DFT-PBEsol predicts that the (11-20) face of nickel monoaluminide (NiAl) (R-3m, rhombohedral) (5.4 Å film) has a calculated band gap of 0.0 eV. In experiments on bulk NiAl (CsCl structure, Pm-3m), the band gap is 0 eV (metallic, no gap).
TPSS predicts that the (001) surface of Si (C2/m) (14.1 Å film, hydrogen-capped) has an electron affinity of 4.0 eV.
DFT-PBEsol predicts that a neutral Ge vacancy in CaCl2-type GeO2 (Pnnm) (under -1% of biaxial strain in the (100) plane, 24-atom cell) (remark: doubtful: the moment doesn't fit the electron count, so bands are partly filled on this k-mesh) has a net spin moment of the cell of 3.692 μB and a largest spin moment on one atom of 0.345 μB.
DFT-PBE predicts that the (111) Cu3Ni surface (Pm-3m, cubic) (6.1 Å film) has a work function of 4.8 eV.
DFT-PBE gives a neutral La vacancy in La3AgGeS7 (P63) (24-atom cell) (remark: doubtful: the moment doesn't fit the electron count, so bands are partly filled on this k-mesh) a net spin moment of the cell of 0.807 μB and a largest spin moment on one atom of 0.145 μB.
DFT-PBEsol gives the (110) face of metacinnabar (mercury sulfide) (8.3 Å film) a calculated band gap of 0.7 eV. Measurements on HgS (F-43m) find an optical gap of 0.54 eV (film, absorption edge from transmission and reflection).
SevenNet-0 (machine-learned potential) predicts that Al2InGaO6 (R3) has a shear modulus (Hill average) of 90.02 GPa, a Young's modulus (Hill average) of 233.1 GPa, a highest zone-centre vibration of the computed cell of 668.1 cm⁻¹, an energy of mixing from AlInO3 and AlGaO3 in the R3c structure of 12.78 meV/atom, a Poisson's ratio (Hill average) of 0.295 and a longitudinal speed of sound in a polycrystal of 7.454 km/s.
DFT-PBE gives Ta substituting for Hf (site 1 of 2) in Hf3ZrO8 (P-4m2) (16.7% Ta) a net spin moment of the cell of 0.998 μB and a largest spin moment on one atom of 0.670 μB.
DFT-PBEsol predicts that the (010) surface of Ta2WCN2 (Amm2) (7.3 Å film) has a surface energy of 3.7 J/m².
PBE+D3(BJ) gives Br substituting for S in In2Ga2SSe3 (P3m1) (1 in 4) (remark: doubtful: the moment doesn't fit the electron count, so bands are partly filled on this k-mesh) a net spin moment of the cell of 0.556 μB and a largest spin moment on one atom of 0.032 μB.
DFT-PBE predicts that a (100) film of Pt2GeSi (about 7 Å thick (on the ordered crystal's own axes), with Sn for the outermost Ge) has a density of states within about 0.2 eV of the Fermi level of 0.385 states/eV per atom.
PBE+D3(BJ) predicts that the neutral S vacancy (VS) (next to 2 Pd and 1 Pt) in PtPdTe2S2 (Pm, monoclinic) (24-atom cell, from the pure elements) has a defect formation energy of 1.6 eV.
GFN1-xTB (tight binding) gives the neutral C vacancy (VC) in Si4Ge3C (P-43m, cubic) (32-atom cell) a density of states within about 0.4 eV of the Fermi level of 0.352 states/eV per atom.
DFT-PBE gives the (001) face of cesium triiodide (CsI3) (Pnma, orthorhombic) (5.2 Å film) an ionization potential of 6.1 eV.
PW91 predicts that the (110) half-Heusler hafnium nickel tin surface (F-43m, cubic) (10.8 Å film) has a work function of 4.0 eV.
DFT-PBEsol predicts that TiNbGe4 (F222, orthorhombic) has a volume of 16 Å³ per atom.
HSE06+D3(BJ) gives the (11-20) Al2PAs surface (R3m, rhombohedral) (7.9 Å film) a calculated smallest direct gap of 2.290 eV.
HSE06+D3(BJ) predicts that the (11-20) Al2NP surface (R3m, rhombohedral) (8.6 Å film) has a calculated smallest direct gap of 1.801 eV.
DFT-PBE gives the (11-20) ferroelectric lithium tantalate surface (10.3 Å film) a calculated band gap of 3.4 eV. Experiment gives bulk LiTaO3 (R3c) a band gap of 4.7 eV.
DFT-r2SCAN gives Sc5InO9 (Cm) (remark: doubtful: it includes the strain energy of another functional's geometry) an energy of formation of -3.4 eV per atom.
MACE-MPA-0 (machine-learned potential) gives HfZrAs4 (Pmn21) a shear modulus (Hill average) of 67.65 GPa and a Young's modulus (Hill average) of 168.3 GPa.
PET-OMat-S (machine-learned potential) predicts that Cl substituting for Se in AgSbSeTe (P3m1) (under -2% of biaxial strain in the (0001) plane, 1 in 9) has a substitution energy of -0.6 eV.
MACE-MPA-0 (machine-learned potential) predicts that MgZn3Si4N8 (P1, triclinic) has a volume of 11 Å³ per atom.
rev-vdW-DF2 predicts that the (11-20) surface of WSiC2 (R3m) (7.7 Å film) (remark: doubtful: it includes the strain energy of another functional's geometry) has a surface energy of 2.3 J/m².